DFT results

Task: estimate the r2SCAN meta-GGA result for As2B3GaN2 (Pmm2) (remark: doubtful: it includes the strain energy of another functional's geometry).
Answer: formation energy per atom 0.09 eV atom⁻¹

Task: estimate the DFT-LDA result for InScN2 (P3m1) (remark: doubtful: it includes the strain energy of another functional's geometry).
Answer: formation energy per atom -1.05 eV atom⁻¹

Q: What does PET-OMat-S (machine-learned potential) give for Co4Fe7Ni3 (P4/mmm) (at 8 GPa)?
A: The atomic volume is 10.7 Å3/atom.

Q: What does PET-OMat-S+D3(BJ) (machine-learned potential) give for HfSn3O8 (C2/m)?
A: The atomic volume is 12.5 Å3/atom.

Task: estimate the DFT (PBE) result for S5SeSn2Zr (P3m1).
Answer: direction-averaged hole mass mh (harmonic mean) 0.598 m₀

Q: What does DFT-LDA give for TiNbN2 (I41/amd)?
A: The calculated E_gap is 0.00 eV.

Q: What does MACE-MPA-0 (machine-learned potential) give for Cr2SeTe (Pmn21)?
A: The formation energy per atom is -0.15 eV atom⁻¹.

Task: estimate the MACE-MPA-0 (machine-learned potential) result for Bi2ClO4Yb (P4/mmm).
Answer: atomic volume 17.7 Å3/atom
Experimentally, it has a volume of 16.21 Å³/atom (diffraction).

Q: What does PET-OMAD-S+D3(BJ) (machine-learned potential) give for N4Sn3 (I-43d)?
A: The B0 is 78 GPa.
As measured, N4Sn3 (γ, spinel, Fd-3m) has a bulk modulus of 149 GPa (equation of state).

Task: estimate the PBE0@PBE result for a sheet of AlN (+1.6% uniaxial strain along a shortest lattice vector, other dimensions held).
Answer: electron affinity χ 1.87 eV

Q: What does PET-OMat-S (machine-learned potential) give for Al2NP (P3m1) (remark: doubtful: it includes the strain energy of another functional's geometry)?
A: The formation energy per atom is -0.49 eV atom⁻¹.

Q: What does PBE+D3 give for Se2Sn (P63/mmc) (remark: doubtful: it includes the strain energy of another functional's geometry)?
A: The energy relative to the 1T phase is 210.7 meV/atom.